compound	space group	theory	result	measured
ScAl$_{3}$C$_{3}$	Pnma	r2SCAN	cell volume per atom 11.6 Å³/atom	ScAl3C3 (P63/mmc): volume 11.68 Å³/atom (diffraction)
(112) Zr$_{4}$V$_{3}$CrAs$_{4}$ surface	Pm	r2SCAN	surface energy σ 1.71 J m-2	-